Benchmark for RbSmP4O12 (C2/c)

Volume
- calculated, r2SCAN: 13.76 Å³/atom
- measured: 13.73 Å³/atom (diffraction)